DFT results

[PBEsol] 2H-SiC [P63mc], at 6 GPa: volume = 10.1 Å³ per atom; vs expt.: SiC (P63mc) at ambient pressure: volume = 10.34 Å³/atom (diffraction)